Calculated properties

GeBiSbTe4 [Cm], sheet, 2 layers | r2SCAN meta-GGA (remark: doubtful) | CBM depth below vacuum 5.30 eV
HgZrS3 [R-3c] | MACE-MPA-0 (machine-learned potential) | elastic stiffness coefficient c44 23.57 GPa | νH 0.348 | polycrystalline longitudinal elastic wave velocity vl 4.404 km s⁻¹ | S-wave velocity of the polycrystalline material 2.128 km s⁻¹ | ΘD (elastic) 248.8 K
3R-molybdenum(IV) telluride, nanosheet, 1L | GLLB-SC | calculated min. direct gap 1.615 eV [experiment: MoTe2 (P63/mmc): smallest direct gap = 1.06 eV (roughly, as the A exciton's energy, at an unstated temperature, by spectroscopic ellipsometry, on exfoliated multilayer flakes)]
pyrite-type iridium(IV) oxide, (001) slab, film thickness 7.3 Å | SevenNet-0 (machine-learned potential) | E_surf 1.04 J/m2
Ge7Si [P3m1], Mn substituting for Si, 1 in 4 | DFT (PBEsol) | lattice parameter a 4.001 angstrom | c-axis length 13.02 angstrom | average distance from the dopant site to its 4 nearest neighbors 2.401 angstrom | change in average atomic volume 0.131 %
Sn3Se2Te [P-3m1, #164], (11-20) slab, film thickness 4.4 Å | revTPSS (remark: doubtful: it includes the strain energy of another functional's geometry) | E_surf 0.19 J/m2
LiFeAs, (100) film, about 8 Å thick, with Na for the outermost Li | DFT-LDA | net magnetization 0.43 μ_B/atom
LiBO2 [P21/c], (010) surface, 10.9 Å film | AM05 | CBM depth below vacuum 0.74 eV
Mg4S2SeTe [P3m1, #156], neutral F_i, 32-atom cell, μi = μi(pure element) | DFT (PBE) | E_form -3.53 eV
CdAl2S4 (cadmium aluminum sulfide) [I41/amd, #141], Cl_S, 1/16 substitution | RPBE+D3 | calculated width of the largest electronic gap close to EF 2.158 eV | calculated HOMO-LUMO energy gap ΔEHL 0.000 eV [experiment: undoped CdAl2S4 (I-4): band gap = 3.82 eV (single crystal, 295 K, transmittance and reflectance)]
WSiGe [Pmmn, #59] | revPBE | near-Fermi-level density of states (DOS, window half-width ≈ 0.4 eV) 0.212 states/eV per atom
BaZn2As2 [Pnma], (010) surface, 6.3 Å film | revPBE+D3(BJ) | ionization energy 3.91 eV
MgCd2ZnTe4 [I-4, #82] | HSE06@PBE | calculated band-gap energy 2.02 eV
MgZn4S4Se [R3m], (11-20) surface, 7.8 Å film | PBEsol+D3 | CBM depth below vacuum 3.29 eV
Mo2SSe3 [Pmn21, #31], nanosheet, 1L | r2SCAN+D3(BJ) (remark: doubtful) | ionization energy 5.83 eV
CaHCl (calcium hydride chloride) [P63/mmc, #194], Te_Cl, 1/8 substitution | DFT (PBE) | lattice parameter a 3.881 angstrom | c-axis length 8.356 angstrom | average distance from the dopant site to its 12 nearest neighbors 3.130 angstrom | change in average atomic volume 4.046 %